K3Cr2P3S12 in P21/c, #14 (r2SCAN+rVV10 optimized structure) was studied in B3LYP, where its calculated VBM–CBM gap equals 3.48 eV. As measured, Ba2InSbSe5 (Cmc21) has a band gap of 1.92 eV (powder). Within r²SCANh, Ba2InSbSe5 in Cmc21, #36 is found to have a calculated VBM–CBM gap of 1.63 eV. Within HSE06+D3, CuF in F-43m is found to have a calculated VBM–CBM gap of 0.42 eV. β-SrCN2 was studied in vdW-DF3-opt2, where its calculated VBM–CBM gap equals 2.99 eV.